At the GGA-PBEsol level, NiRu2W (P4/mmm) (+1% [001] uniaxial strain) (remark: without LO-TO splitting) shows a highest optical phonon frequency at Γ of 233 cm^-1.
According to PET-OMAD-S (machine-learned potential), germanium dioxide (Ama2) has a Hill shear modulus of 19.12 GPa, an isotropic Young's modulus in the Voigt–Reuss–Hill (VRH) scheme of 46.78 GPa, a Poisson's ratio (Hill) of 0.223, a longitudinal wave speed cL in a polycrystal of 3.899 km/s, a speed of sound (shear waves, polycrystal) of 2.327 km/s and a Debye temperature from elastic constants of 301.8 K. Experimentally, GeO2 (amorphous) has a shear modulus of 18 GPa, a longitudinal speed of sound of 3.61 km/s (290 K), a transverse speed of sound of 2.21 km/s (290 K) and a Debye temperature of 307 K (from elastic constants, sound velocities). Experimentally, GeO2 (amorphous, glass) has a Young's modulus of 43.3 GPa. Experimentally, GeO2 (amorphous, vitreous) has a Poisson's ratio of 0.197 (298 K).
At the HISS level, Zn2RuLa3 (P4/mmm) shows a mean atomic volume of 26 Å³ per atom.
According to HSE06+D3(BJ), niobium dioxyfluoride (Cc) has a theoretical band-gap energy of 3.9 eV. When NbO2F (alloy, Pm-3m) is measured, the band gap is 3.29 eV (UV-vis diffuse reflectance).
At the PET-OMat-S (machine-learned potential) level, Ga5InN5Sb (P3m1) shows a lowest zone-center optical phonon frequency (negative if imaginary) of 27.28 cm^-1.
According to HISS, LaFe2SiP (I4mm) has a near-Fermi-level density of states (DOS, window half-width ≈ 0.2 eV) of 0.358 states/eV per atom.
According to DFT-LDA, Rh2IrTe3S6 (C2/m) has a near-Fermi-level density of states (DOS, window half-width ≈ 0.4 eV) of 0.322 states/eV per atom.
According to r2SCAN meta-GGA, ThBaRb2Se4 (P2/m) has a conduction-band effective mass of 0.75 m₀.
At the r2SCAN+SOC level, CuBaGe3 (I4mm) (in the BaAuGe3 lattice) shows a near-Fermi-level density of states (DOS, window half-width ≈ 0.2 eV) of 0.258 states/eV per atom.
At the AM05 level, In5NSb4 (I-4) shows a mean atomic volume of 30 Å³ per atom.
According to r2SCAN meta-GGA, AuRh (Fddd) (remark: doubtful) has a mean atomic volume of 16 Å³ per atom.
At the HSE06 hybrid DFT level, YScAl2O6 (R-3) shows a theoretical band-gap energy of 6.7 eV.